GGA-PBEsol predicts that tetragonal La₂NiTiO₆ [P4/mmm, #123] has a formation energy of -2.87 eV per atom.

GGA-PBE gives orthorhombic Nb₂ZrO₆ [Immm, #71] an atomic volume of 10.7 Å^3/atom.

GGA-PBE gives cubic MgCNi₃ [Pm3̄m, #221] (+0.8% uniaxial strain along [001]) an electronic DOS in a window of about ±0.2 eV centered on the Fermi energy of 0.882 states/eV per atom, a strain energy per atom of 0.561 meV/atom and a uniaxial stress (tension positive) of 2.041 GPa.

rev-vdW-DF2 gives orthorhombic molybdic anhydride [Cmcm, #63] (at 4 GPa) an a of 3.747 Å, a lattice constant b of 13.35 Å, a c-axis length of 3.744 Å, a calculated density of 5.105 g cm⁻³, a mean nearest-neighbour distance of 1.799 Å and a shortest bond length from O to its first coordination sphere of 1.679 Å. Experiment gives MoO3 (Pnma) at ambient pressure a density of 4.69 g/cm³ (298 K).

PBE+D3(BJ) gives trigonal PtSnS₂Se₂ [P3m1, #156] an atomic volume of 21.7 Å^3/atom.

r²SCAN predicts that rhombohedral ZnGeTi₂O₆ [R3, #146] has a harmonic average of the effective mass of holes over crystal directions of 4.388 m₀.

rev-vdW-DF2 predicts that hexagonal GeSiC₂ [P6̄m2, #187] (at 2 GPa) has an a of 3.161 Å, a c-axis length of 6.551 Å, a calculated density of 3.653 g cm⁻³, a mean nearest-neighbour distance of 1.825 Å, a shortest bond length from Ge to its first coordination sphere of 1.825 Å and a longest Ge–X distance (X = first-shell neighbor) of 1.825 Å.

MACE-MPA-0 (machine-learned potential) gives rhombohedral NaGaOTe [R3m, #160] (at 2 GPa) an atomic volume of 17.6 Å^3/atom.

PET-OMat-S (machine-learned potential) gives fcc elemental tin a bulk elastic modulus of 47 GPa. As measured, Sn (I41/amd) has a bulk modulus of 52 GPa (commercial purity).

DFT-LDA gives tetragonal KTi₂CP [P4mm, #99] a formation energy of -0.44 eV per atom.

PET-MAD-S 1.6 (machine-learned potential) gives a 2D sheet of SnPtSe₄ (+1% biaxial strain in its plane) a lowest ω_opt(Γ) (< 0 if imaginary) of 77.45 cm^-1.

r²SCAN gives tetragonal thallium gallium ditelluride [I4/mcm, #140] an atomic volume of 31.7 Å^3/atom. In experiments on TlGaTe2 (I4/mcm), the volume is 30.48 Å³/atom (diffraction).